* zinc-blende GaP (F-43m): LDA ρ_calc 4.256 g/cc, average nearest-neighbor distance 2.337 Å, lattice parameter a 5.397 Å, avg. NN distance at the P site (4 neighbors) 2.337 Å; vs observed: density = 4130 kg/m³ (cubic -43m), a = 5.45 Å (300 K)
* Sr2ZnMoO6 (Fm-3m), +2.25% (110) biaxial strain: GGA-PBEsol ρ_calc 5.652 g/cc, average nearest-neighbor distance 2.096 Å, shortest O–X distance (X in the first shell) 1.910 Å, d_max from O to its first coordination shell 2.119 Å, strain component in the direction normal to (110) -1.785 %
* TaNbB2 (Cc): GGA-PBEsol ρ_calc 11.01 g/cc, average nearest-neighbor distance 2.134 Å, lattice parameter a 9.258 Å, unit cell dimension b 6.295 Å, c-axis length 6.542 Å, β (conventional cell) 110.7 degrees
* BaCaYNbO6 (F-43m): GGA-PBE ρ_calc 5.083 g/cc, average nearest-neighbor distance 2.210 Å, lattice parameter a 8.410 Å, avg. NN distance at the Nb site (6 neighbors) 1.991 Å
* Ta2Si4CGe5 (P3m1): GGA-PBE ρ_calc 6.766 g/cc, average nearest-neighbor distance 2.338 Å, lattice parameter a 3.169 Å, c-axis length 23.97 Å, avg. NN distance at the Ta site (4 neighbors) 2.681 Å
* InAl3B2N6 (P3m1): GGA-PBE ρ_calc 4.209 g/cc, average nearest-neighbor distance 1.752 Å, lattice parameter a 3.025 Å, c-axis length 15.00 Å, avg. NN distance at the In site (4 neighbors) 2.081 Å
* PtNi2Cu (P-6m2): GGA-PBE ρ_calc 12.29 g/cc, average nearest-neighbor distance 2.561 Å, lattice parameter a 2.640 Å, c-axis length 8.415 Å, avg. NN distance at the Pt site (12 neighbors) 2.651 Å
* NiRu (P4/mmm): GGA-PBEsol ρ_calc 11.13 g/cc, average nearest-neighbor distance 2.562 Å, lattice parameter a 2.562 Å, c-axis length 3.631 Å, avg. NN distance at the Ru site (12 neighbors) 2.564 Å
* Sr2HfNbO6 (P4/mmm): GGA-PBEsol ρ_calc 6.743 g/cc, average nearest-neighbor distance 2.189 Å, lattice parameter a 4.055 Å, c-axis length 8.128 Å, avg. NN distance at the Nb site (6 neighbors) 2.021 Å
* Pb2CGe (P3m1): rev-vdW-DF2 ρ_calc 8.594 g/cc, average nearest-neighbor distance 2.580 Å, lattice parameter a 3.624 Å, c-axis length 25.44 Å, d_avg (Pb site to first-shell neighbours) 2.834 Å
* MoSn3S8 (Pm): rev-vdW-DF2 ρ_calc 4.423 g/cc, average nearest-neighbor distance 2.498 Å, lattice parameter a 6.458 Å, unit cell dimension b 3.578 Å, c-axis length 11.51 Å, β (conventional cell) 90.84 degrees
* InSc5N6 (Cm): r²SCAN ρ_calc 4.280 g/cc, average nearest-neighbor distance 2.148 Å, lattice parameter a 11.16 Å, unit cell dimension b 3.728 Å, c-axis length 7.902 Å, β (conventional cell) 90.28 degrees
* MnP-type PdSi (Pnma): GGA-PBEsol ρ_calc 7.680 g/cc, average nearest-neighbor distance 2.431 Å, lattice parameter a 5.544 Å, unit cell dimension b 3.448 Å, c-axis length 6.086 Å, avg. NN distance at the Pd site (10 neighbors) 2.650 Å; vs observed: density = 7.693 g/cm³ (MnP type, X-ray density), a = 5.617, b = 3.391, c = 6.153 Å (diffraction, on the paper's own axes)
* RuIr (P-6m2): GGA-PBEsol ρ_calc 17.77 g/cc, average nearest-neighbor distance 2.666 Å, lattice parameter a 2.707 Å, c-axis length 4.320 Å, avg. NN distance at the Ru site (12 neighbors) 2.687 Å
* CdZnSe2 (P-4m2): GGA-PBE ρ_calc 5.279 g/cc, average nearest-neighbor distance 2.542 Å, lattice parameter a 4.193 Å, c-axis length 6.007 Å, avg. NN distance at the Se site (4 neighbors) 2.581 Å
* body-centered cubic V, +0.5% (110) biaxial strain: GGA-PBEsol ρ_calc 6.513 g/cc, average nearest-neighbor distance 2.555 Å, shortest V–X distance (X in the first shell) 2.555 Å, d_max from V to its first coordination shell 2.575 Å, strain component in the direction normal to (110) -0.702 %; vs observed: unstrained V (cubic, Im-3m): density = 6110 kg/m³ (298 K)